Computed values

r²SCAN run on orthorhombic In2GaAlAs4 (P2221) finished: total magnetic moment per atom = 0.0 μB per atom
r²SCAN run on rhombohedral ScGa(BO3)2 (R-3) finished: total magnetic moment per atom = 0.0 μB per atom
HSE06 run on monoclinic Ca3Mg5F16 (P2/c) finished: theoretical bandgap = 9.3 eV
the study of a defect (r²SCAN+rVV10, along one configuration coordinate) run on monoclinic Zn2BeS3 (Cc), P dopant on a S site (P_S) finished: defect electron-phonon coupling strength (Huang-Rhys S) = 9.2, acceptor emission bandwidth at RT = 0.36 eV
r²SCAN run on Mg2PdF6 (P42/mnm) finished: modulus of rigidity (G) = 38 GPa, elastic modulus = 103 GPa
r²SCAN run on Co13Zn2GeN3 (C2/m) finished: ΔHf = 0.0 eV per atom
r²SCAN run on rhombohedral NdSc(BO3)2(01-12) surface (R-3), against: SiC (remark: 4f levels left out) finished: semilocal ionization energy = 7.90 eV, χ (semilocal DFT) = 2.78 eV
the study of a defect (r²SCAN, against HSE06's band edges) run on monoclinic TiSi5O12 (P2), H interstitial defect (H_i) finished: E_f(defect) at EF = (EV + EC)/2 for the most favorable chemical potentials = 0.91 eV
r²SCAN+U run on Na3Dy4Cu24ZnO32 (I23) finished: V/N = 11 Å3/atom
r²SCAN+rVV10 run on monoclinic BaCu2O4 (C2/m) finished: modulus of rigidity (G) = 27 GPa, elastic modulus = 70 GPa
r²SCAN+rVV10 run on rhombohedral Ba3MgCdAs2Se2 (R3m) finished: theoretical lowest direct bandgap = 1.39 eV
r²SCAN run on cubic CaB6 (Pm-3m) finished: total magnetic moment per atom = 0.0 μB per atom
r²SCAN run on tetragonal CaRhO3 (I4/m) finished: surface energy weighted by Wulff facet area fractions = 1.33 J/m2, fractional area of the dominant set of symmetry-equivalent faces on the Wulff polyhedron = 35 %, flatness of the Wulff construction = 1, elongation of the Wulff polyhedron = 1.16, sphericity (Wulff construction) = 0.94, energy of formation for a particle 5 nanometres in size = -1.790 eV per atom
r²SCAN run on orthorhombic Fe3NiP3 (Pnma) finished: modulus of rigidity (G) = 91 GPa, elastic modulus = 231 GPa
r²SCAN run on HfTi2Mo3C6 (P63/mcm) finished: V/N = 10 Å3/atom
r²SCAN run on CaFeO2 (R-3m) finished: V/N = 12 Å3/atom [experiment: CaFeO2 (P4/mmm): volume 12.69 Å³/atom (diffraction)]
an estimate of Ce³⁺'s light (PBEsol ΔSCF and a learned potential's force constants) run on LiCaMgSiN3 (C2/m) finished: estimated Stokes shift for trivalent cerium = 0.55 eV, estimated bandwidth of each component of the Ce³⁺ emission doublet at 300 K = 291 meV
r²SCAN run on tetragonal Nb4AlSb2 (I4/mcm) finished: V/N = 20 Å3/atom
r²SCAN run on monoclinic CsPd2GeAs (P21/m) finished: ΔHf = -0.5 eV per atom
HSE06 run on rhombohedral AcGaO3 (R-3c), neutral O vacancy defect (v_O) finished: change in total supercell magnetisation on introducing a vacancy = 0.00 μ_B
r²SCAN run on monoclinic La2ScZr4S10 (C2/m) finished: V/N = 21 Å3/atom
HSE06 run on β-InSe (P63/mmc) finished: theoretical bandgap = 1.1 eV [experiment: band gap 1.34 eV (single crystal, 17 K, optical absorption edge)]
r²SCAN+rVV10 run on monoclinic CuCdZnTe3 (Cm) finished: ρ = 6.02 g/cc, energy relative to the most stable decomposition products = 55 meV per atom, cohesion energy = 2.76 eV per atom, N(EF) = 0.47 per eV per atom
r²SCAN run on monoclinic Pr2Co2Al (C2/c) (remark: 4f levels left out) finished: theoretical bandgap = 0.0 eV
G₀W₀@r²SCAN (with r²SCAN's spin-orbit coupling added) run on trigonal Al2SbAs (P3m1) finished: theoretical direct QP gap (G₀W₀+SOC) = 1.14 eV, theoretical G0W0+SOC direct–fundamental gap difference = 0.00 eV
r²SCAN run on tetragonal Sc2TiAl6 (I41/amd) finished: V/N = 17 Å3/atom
r²SCAN+U run on FeOF (Cmmm) finished: ΔHf = -2.0 eV per atom
HSE06 run on perovskite SrHfS3 (Pnma) finished: theoretical lowest direct bandgap = 2.31 eV
r²SCAN+U+rVV10 run on triclinic Ni(NO3)2(01-1) surface (P-1) finished: surface energy per unit area = 0.2 J/m2
r²SCAN run on CaPtSiO5 (P212121) finished: ΔHf = -2.2 eV per atom
r²SCAN run on cubic Laves phase YRh2(311) surface finished: workfunction = 3.8 eV
r²SCAN run on tetragonal Sr2IrO4 (I41/acd) finished: contribution of {001} to the surface area of the equilibrium crystal shape (ECS) = 42 %